Cu2CdGeSe2S2 (100) (#5) by r²SCAN → specific surface energy 0.34 J m⁻²
Ca6PbO8 (#225) by HSE → calculated band gap Eg 3.46 eV
BaHf(BO3)2 (#167) by r²SCAN → bulk modulus B 100 GPa
AuRhTe4 (P2/m) by r2SCAN+rVV10 → ΔE for the lowest-energy site swap of two unlike atoms 1.08 eV
YWN3 (010) (#15) by r²SCAN → specific surface energy 1.26 J m⁻²
TlAg7Cd4Ge4S16 (#1) by r2SCANh → calculated density 4.90 g/cc, energy relative to the most stable decomposition products 28 meV/atom
AlTaO4 (#13) by G₀W₀@r2SCAN → calculated Eg^G₀W₀ 5.99 eV
RuO4 (P-43n), (210) surface by r2SCAN+rVV10 → specific surface energy 0.18 J m⁻²
Mn3Co4Ge (I4/mmm) by r²SCAN → total magnetic moment per atom 1.63 μB per atom
Mg3Rh3Bi (#166) by r²SCAN → total magnetic moment per atom 0.00 μB per atom
SrWN3 (010) (#12) by r²SCAN → specific surface energy 1.00 J m⁻²
La2NiIr (001) (#38) by the study of adsorption in the RPA (on RPBE's orbitals and structures) → E_top − E_other for CO (RPA, most favorable other site) 0.17 eV
InAl3Sb4 (#215) by r2SCAN+rVV10 → calculated density 4.66 g/cc, energy relative to the most stable decomposition products 6 meV/atom, cohesive energy of the solid 3.34 eV/atom
B2 ZrCo (110) (#221) by the study of a molecule's splitting in DFT (r2SCAN, on a path from the gas that only a learned potential relaxed) (remark: on (110)) → DFT-r2SCAN reaction barrier for H2O dissociation starting from the free molecule and clean surface 0.00 eV
CrAu4 (#87) by r²SCAN → largest site-resolved magnetic moment 3.79 μB, Js 0.00 T, magnitude of the spin polarisation P at the Fermi energy 0.00 %, energy change from FM to the most stable non-FM ordering -97 meV per magnetic atom [experiment: ordered moment 3.2 μB (Au4X structure, for Cr, literature magnetic measurement)]
Lu2FeAl3 (12-32) (#166) by r²SCAN → vacuum work function 3.74 eV
NbPdB (Pnma) by r²SCAN → enthalpy of formation -0.45 eV/atom
LaCr4Al8 (I4/mmm) by r²SCAN → crystal elongation from the Wulff construction 1.02, equilibrium crystal shape (ECS) flatness 1, percentage area of the main crystallographic form in the equilibrium habit 30 %, area-averaged γ of the equilibrium crystal shape (ECS) 1.52 J m⁻², formation energy at a particle size of 5 nm -0.094 eV/atom, sphericity of the Wulff shape 0.96
ReCd11As24 (001) (#21) by r²SCAN → specific surface energy 0.49 J m⁻²
BaTeO3 (001) (#11) by r²SCAN → semilocal EA 2.14 eV, ionization energy (IE) calculated with a semilocal XC functional 5.31 eV
Ga7Ti8IrF48 (#2) by r2SCAN+U → enthalpy of formation -3.21 eV/atom
CaMgS2 (#156) by r²SCAN → enthalpy of formation -1.93 eV/atom
CaCu3Ga2Sb2O12 (#201) by r²SCAN → shear modulus 106 GPa, Young's modulus of elasticity 273 GPa
LaPt2Si2 (201) (#129) by r²SCAN → vacuum work function 3.37 eV
GeSeS (I212121) by HSE → calculated band gap Eg 2.88 eV
BaAgZn (#194) by r²SCAN → calculated band gap Eg 0.00 eV
RbZnBr3 (#4) by DD-RSH-CAM with spin-orbit coupling → calculated smallest vertical gap relative to the band gap Eg, both from DD-RSH-CAM 0.00 eV
Sc4C3 (I-43d) by the study of doping limits (r2SCAN, against HSE06's band edges) → n-type doping limit below the conduction band minimum -0.26 eV, Fermi-level limit for hole doping, measured upward from the top of the valence band -0.43 eV
Ba3CaZn2 (#99) by r2SCAN+rVV10, for its lowest face → surface energy 0.35 J m⁻², Φ 2.70 eV
Cd5Se4S (100) (#119) by r²SCAN → specific surface energy 0.38 J m⁻²
TiVC2 (#166) by GGA-PBEsol → calculated density 5.51 g/cc, energy relative to the most stable decomposition products 20 meV/atom, Fermi-level density of states 0.39 per eV per atom
Sr3WO6 (#14) by DD-RSH-CAM with spin-orbit coupling → calculated smallest vertical gap relative to the band gap Eg, both from DD-RSH-CAM 0.21 eV